Computed values

DFT-PBEsol gives NiNbSi (Pnma, no. 62) a computed band-gap energy of 0.00 eV.
sX-LDA gives B2 AlPt (Pm-3m, no. 221) a computed band-gap energy of 0.00 eV. In the lab, AlPt (P213) shows a band gap of 0 eV (a metal, no gap).
DFT-HSE06 gives BiRu2O6(11-20) (P-31m, no. 162) (film 10.4 angstroms in thickness) a computed band-gap energy of 0.00 eV.
PBEsol+DMFT predicts that the (100) surface of SrMoNiP2 (I-4m2) (3.9 Å film) has a computed band-gap energy of 0.00 eV.
optB86b-vdW gives the (100) surface of SiGe (C2) (12.3 Å film, hydrogen-capped) a computed band-gap energy of 1.15 eV. As measured, Si0.5Ge0.5 (alloy, amorphous) has an optical gap of 1.45 eV (film, hydrogenated a-Si,Ge:H, about 50 at.% Ge, glow discharge, Tauc plot).
revTPSS predicts that NaCl-type tin selenide(110) (film 6.3 angstroms in thickness) has a computed band-gap energy of 0.00 eV. When bulk SnSe (orthorhombic layered (GeS type), Pnma) is measured, the band gap is 0.8 eV (single crystal, 300 K, optical reflectance).
DFT-HSE06 gives Sn4Mn4Y2La (Immm, no. 71) a computed band-gap energy of 0.00 eV.
DFT-PBEsol predicts that Sc2YGdO6 (Pmn21, no. 31) has a computed band-gap energy of 3.43 eV.
DFT-HSE06 gives the (11-20) surface of Nb4InC2Bi (P-6m2) (8.1 Å film) a computed band-gap energy of 0.00 eV.
DFT-HSE06 gives the (110) surface of La4Ag3Cu (P4/mmm) (5.2 Å film) a computed band-gap energy of 0.00 eV.
DFT-HSE06 predicts that Al2RhRu2Nb(110) (P4mm, no. 99) (film 8.6 angstroms in thickness) has a computed band-gap energy of 0.00 eV.
DFT-HSE06 predicts that hafnium germanate (P4/nbm, no. 125) has a computed band-gap energy of 5.86 eV.
r2SCAN+rVV10 predicts that B1 lead telluride(110) (film 13.7 angstroms in thickness) has a computed band-gap energy of 1.07 eV. Experiment gives bulk PbTe (Fm-3m) a band gap of 0.32 eV (298 K).
HSEsol predicts that Pt3Fe2(100) (Fdd2, no. 43) (film 9.2 angstroms in thickness) has a computed band-gap energy of 0.00 eV.
DFT-PBEsol predicts that CoFe3B4 (Cm, no. 8) has a computed band-gap energy of 0.00 eV.
DFT-PBEsol predicts that the (010) surface of Ag3MnF7 (Cm) (7.1 Å film) has a computed band-gap energy of 1.16 eV.